DFT results

We ran HSE on BaSr₃Ti₄O₁₂ (Amm2) and found that its calculated energy gap is 3.58 eV. When Ba0.25Sr0.75TiO3 (alloy, Pm-3m) is measured, the band gap is 3.4 eV (film, UV-vis spectrophotometry).